{"compound": "hexagonal AlScCO", "space_group": "P6_3mc, no. 186", "system": "under uniaxial strain of -0.8% in the [1-100] direction", "method": "PET-MAD-S 1.6 (machine-learned potential)", "volume [A^3/atom]": 11.5, "experiment": "unstrained AlScCO (R-3m): volume = 11.55 Å³/atom (293 K, diffraction)"}
{"compound": "trigonal WZrHf2N4", "space_group": "P3m1, no. 156", "method": "mBEEF", "calculated band gap [eV]": 0.00}